DFT results

Compound, Symmetry, Case, experiment, Theory, Remark, Volume [Å³ per atom]
Ge2AlTaO6, Pmm2, -, -, DFT (PBEsol), -, 11.7
Sb2AsBi9, #1, -, -, rVV10, -, 35.7
ordered Ta0.5Nb0.5W2, #35, -, -, DFT (r2SCAN), -, 16.5
Ti2AuB2, #65, -, -, DFT (r2SCAN), -, 11.8
ω-columbium, #191, under uniaxial strain of -1.5% in the [1-100] direction, unstrained Nb (Im-3m): volume 18.56 Å³/atom (diffraction), HSEsol, -, 17.7
ordered GeS0.5Te0.5, #8, -0.5% (001) biaxial strain, -, DFT (r2SCAN), doubtful: it relaxed to a cell whose proportions differ from the given one's by over 8%, 24.9
MoWFe6Si4, #139, -, -, hybrid DFT (HSE06), -, 10.8
Ti3MoGe2, #164, -, -, vdW-DF-cx, -, 15.2
K2CaIBr3, #8, -, -, DFT (PBEsol), -, 34.0
ScAu4In, #65, -, -, hybrid DFT (HSE06), -, 18.5
SnGeSb2S5, #160, -, -, vdW-DF3-opt1, -, 23.5
ordered Cd0.25Zn0.75Te, #25, -, -, DFT (PBEsol), -, 29.4
Pt2Se3Te, P3m1, -, -, rVV10, -, 22.9
CaCdSn, P63mc, -, -, WC, -, 25.4
Pt2CuGa, #69, -, -, rev-vdW-DF2, -, 14.1
CsLaMo2O8, #164, -, -, DFT (PBEsol), -, 22.5
Ge6S5Se, #12, -, -, PET-MAD-S 1.6 (machine-learned potential), -, 20.4
NaIn2Cl3, #12, -, -, PET-OMat-S (machine-learned potential), -, 30.0
InGaAlAs3, #44, -, -, DFT (r2SCAN), -, 24.6
TiCoCuSn, F-43m, -, -, DFT (r2SCAN), -, 14.2
LaNi2Si, #59, -, "LaNi2Si (R-3m): volume 17.63 Å³/atom (293 K, diffraction)", hybrid DFT (HSE06), -, 17.3
TaMo2W3, #123, -, -, hybrid DFT (HSE06), -, 16.0
Au5Sn, C2, -, Au5Sn (R32): volume 17.88 Å³/atom (diffraction), DFT (r2SCAN), -, 18.4
chalcopyrite cadmium germanium diarsenide, #122, -, -, hybrid DFT (HSE06), -, 25.3